C6H10N8O8Zn3 (P21/c): theory against experiment

Volume: calculated: r2SCAN+rVV10 10.03 Å³/atom | measured: 10.25 Å³/atom (120 K, diffraction)